Calculated properties

[DFT (r2SCAN)] V4As2CN [P-3m1]: density = 6.731 g/cm^3, mean nearest-neighbour (NN) spacing = 2.175 Å, lattice constant a = 3.098 Å, length of lattice vector c = 11.27 Å, average of the 12 shortest interatomic distances from the As site = 2.821 Å
[DFT (r2SCAN)] KNaZr2O6 [Cm]: density = 4.011 g/cm^3, mean nearest-neighbour (NN) spacing = 2.019 Å, lattice constant a = 11.15 Å, unit-cell parameter b = 4.068 Å, length of lattice vector c = 7.106 Å, angle between the a and c axes of the conventional cell = 119.0 deg
[r2SCAN+D3(BJ)] MgS2O6 [R3]: density = 2.490 g/cm^3, mean nearest-neighbour (NN) spacing = 1.532 Å, lattice constant a = 5.081 Å, average of the 6 shortest interatomic distances from the Mg site = 2.122 Å
[DFT (r2SCAN)] ZrNi2Si2 [I4/mmm]: density = 6.484 g/cm^3, mean nearest-neighbour (NN) spacing = 2.381 Å, lattice constant a = 3.751 Å, length of lattice vector c = 9.639 Å, average of the 16 shortest interatomic distances from the Zr site = 2.975 Å; vs lab value: a = 3.75, c = 9.68 Å (diffraction)
[r2SCAN+D3(BJ)] AlSnSe3 [P-31m]: density = 4.996 g/cm^3, mean nearest-neighbour (NN) spacing = 2.568 Å, lattice constant a = 6.568 Å, length of lattice vector c = 6.808 Å, average of the 6 shortest interatomic distances from the Al site = 2.609 Å
[DFT (r2SCAN)] Ta5Rh2 [I4/mmm]: density = 15.59 g/cm^3, mean nearest-neighbour (NN) spacing = 2.711 Å, lattice constant a = 3.300 Å, length of lattice vector c = 21.73 Å, average of the 14 shortest interatomic distances from the Rh site = 2.948 Å
[DFT (r2SCAN)] Ca2SiTe4 [I-42m]: density = 3.482 g/cm^3, mean nearest-neighbour (NN) spacing = 2.678 Å, lattice constant a = 7.626 Å, length of lattice vector c = 10.15 Å, average of the 4 shortest interatomic distances from the Ca site = 3.073 Å
[DFT (r2SCAN)] KTl2NbSe4 [I-42m]: density = 5.594 g/cm^3, mean nearest-neighbour (NN) spacing = 2.730 Å, lattice constant a = 7.941 Å, length of lattice vector c = 8.066 Å, average of the 14 shortest interatomic distances from the K site = 3.770 Å
[DFT (PBEsol)] PdPt3Te4 [C2/m]: density = 11.71 g/cm^3, mean nearest-neighbour (NN) spacing = 2.781 Å, lattice constant a = 13.29 Å, unit-cell parameter b = 4.208 Å, length of lattice vector c = 7.281 Å, angle between the a and c axes of the conventional cell = 123.2 deg
[DFT (r2SCAN)] LaCuC2 [Cmcm]: density = 6.685 g/cm^3, mean nearest-neighbour (NN) spacing = 1.898 Å, lattice constant a = 4.464 Å, unit-cell parameter b = 9.826 Å, length of lattice vector c = 5.130 Å, average of the 4 shortest interatomic distances from the Cu site = 2.235 Å
[hybrid DFT (HSE06)] Ga2SbP [P-4m2]: density = 4.969 g/cm^3, mean nearest-neighbour (NN) spacing = 2.472 Å, mean nearest-neighbour (NN) distance of phosphorus for a coordination number of 4 = 2.428 Å, mean nearest-neighbour (NN) distance of antimony for a coordination number of 4 = 2.602 Å
[DFT (r2SCAN)] W4Al3 [I4/mmm]: density = 12.59 g/cm^3, mean nearest-neighbour (NN) spacing = 2.706 Å, lattice constant a = 3.266 Å, length of lattice vector c = 20.19 Å, average of the 9 shortest interatomic distances from the W site = 2.730 Å
[DFT (r2SCAN)] K4Pb2Bi3Sb [Cm]: density = 5.040 g/cm^3, mean nearest-neighbour (NN) spacing = 3.239 Å, lattice constant a = 16.49 Å, unit-cell parameter b = 7.762 Å, length of lattice vector c = 7.634 Å, angle between the a and c axes of the conventional cell = 117.2 deg
[rVV10] Ti2S2SeTe [P3m1]: density = 4.496 g/cm^3, mean nearest-neighbour (NN) spacing = 2.523 Å, lattice constant a = 3.563 Å, length of lattice vector c = 12.31 Å, average of the 6 shortest interatomic distances from the Ti site = 2.572 Å
[DFT (r2SCAN)] Rb2InScS4 [P-3m1]: density = 3.836 g/cm^3, mean nearest-neighbour (NN) spacing = 2.805 Å, lattice constant a = 3.885 Å, length of lattice vector c = 15.20 Å, average of the 6 shortest interatomic distances from the In site = 2.660 Å
[DFT (r2SCAN)] AgSnSb [F-43m], [001] axis strained uniaxially by +2.25%: density = 7.282 g/cm^3, mean nearest-neighbour (NN) spacing = 2.955 Å, smallest first-neighbour distance of antimony = 2.955 Å, maximum first-shell Sb–neighbour separation r_max = 2.955 Å, strain averaged over the two transverse directions = -0.782 %